Computed values

Task: estimate the LDA result for BaAl2Si2 (space group I4/mmm) (compare: structure).
Answer: V0 (LDA) 20.78 Å3/atom and E_form calculated within the LDA -0.355 eV/atom
Experiment gives BaAl2Si2 (Pnma) a volume of 23.12 Å³/atom (10 K, diffraction).

Q: What does r2SCAN, of the electrons alone, at long wavelengths give for LuMgF5 (space group P2_12_12_1)?
A: The optical refractive index is 1.534 and the birefringence magnitude is 0.023.

Q: What does r2SCAN+rVV10 give for Cs2S2 (space group P6_3/mmc)?
A: The pressure derivative of the average refractive index (dn/dP) is 69.06 10⁻³ per GPa, the maximum stress-optic coefficient is 23 per TPa, the largest longitudinal-mode acousto-optic figure of merit is 167.66 10⁻¹⁵ s³/kg and the maximum Brillouin figure of merit n⁷p²/(ρv) is 563.6 10⁻⁹ m² s/kg.

Task: estimate the r2SCAN result for KTmPb2 (space group P4/mmm) (spin polarization neglected) (remark: 4f levels left out).
Answer: computed band gap 0.00 eV

Q: What does PBEsol with the coupling to phonons give for SrN2 (space group I4/mmm)?
A: The electronic specific heat coefficient γ is 4.34 mJ/(mol K²).

Task: estimate the HSE06 result for CsAu2F7 (space group P1).
Answer: computed smallest direct gap 4.01 eV

Task: estimate the r2SCAN+rVV10 result for ZrSb (space group P213).
Answer: mean atomic volume 22.6 Å3/atom

Q: What does HSE06 give for ZnTe (space group P6_422)?
A: The computed band gap is 1.33 eV.
Measurements on ZnTe (F-43m) find a band gap of 2.26 eV (298 K).

Task: estimate the HSE06 result for BeThO3 (space group Pm-3m).
Answer: mean atomic volume 9.5 Å3/atom

Q: What does HSE06 give for SrCaPb (space group Pnma)?
A: The computed smallest direct gap is 0.63 eV, the mass per unit volume is 5.15 g/cc and the decomposition energy (negative if stable) is -32 meV/atom.

Q: What does r2SCAN give for BaAu2Se2 (space group I41/amd)?
A: The heat of formation is -1.02 eV/atom.

Q: What does PBEsol give for MoBeB (space group P63/mmc)?
A: The magnetic moment is 0.00 μB/atom.